| crystal | symmetry | lab value | functional | remark | result |
|---|---|---|---|---|---|
| hexagonal beryllium | #194 | - | rev-vdW-DF2 | the same as without the splitting, since it has no polar mode | highest phonon at Γ with LO-TO splitting 694 cm⁻¹ |
| hexagonal caesium manganese bromide | #194 | - | vdW-DF-cx | in its own antiferromagnetic order | net moment 0.0 μB per atom |
| tetragonal ScAg2 | #139 | - | revPBE+D3 | - | energy of formation -0.3 eV per atom |
| cubic SrF2 | Fm-3m | bulk modulus = 69.9 GPa | revPBE | - | bulk modulus 57 GPa |
| B2 titanium nickelide | - | formation enthalpy = -62.19 kJ/mol, or -0.3223 eV/atom (solution calorimetry in liquid Al) | HSE06 hybrid DFT | - | energy of formation -0.4 eV per atom |
| B2 YAu | #221 | volume = 22.54 Å³/atom (diffraction) | RPBE | - | volume 24 Å³ per atom |
| rock-salt europium sulphide | #225 | - | PBE0 | - | spin moment of Eu 6.89 μB |
| O'3-NaNiO2 | C2/m | a = 5.319, b = 2.845, c = 5.583 Å (Rietveld refinement of powder X-ray and neutron diffraction, on the paper's own axes) | rVV10 | - | lattice constant a 5.462 Å; lattice constant b 2.880 Å; lattice constant c 5.585 Å; cell angle β 111.26 degrees |
| AgNbO3 | Pbcm | - | r2SCAN meta-GGA | - | energy of formation -2.1 eV per atom |
| sulvanite Cu3VS4 | - | - | LAK | - | energy of formation -0.8 eV per atom |
| hexagonal lutecium | #194 | a = 3.51, c = 5.56 Å (hexagonal) | SCAN | - | lattice constant a 3.457 Å; lattice constant c 5.448 Å |
| cyanospinel dipotassium tetracyanozincate | - | a = 12.54 Å (spinel) | AM05 | - | lattice constant a 12.648 Å |
| defect chalcopyrite zinc gallium sulfide | - | a = 5.274, c = 10.44 Å (defect chalcopyrite, 298 K, structure uncertain) | HSE06 hybrid DFT | - | lattice constant a 5.343 Å; lattice constant c 10.428 Å |
| spessartine garnet Mn3Al2Si3O12 | - | C44 = 95.2 GPa (spessartite, garnet, single crystal, 298 K, 95 mol% spessartite) | vdW-DF-cx | - | elastic constant C33 286 GPa; elastic constant C44 81.5 GPa; elastic constant C66 81.5 GPa |
| Heusler Pd2HfAl | #225 | - | BLYP | - | volume 17 Å³ per atom |
| rhombohedral calcium subnitride | #166 | - | r2SCANh | - | energy of formation -0.9 eV per atom |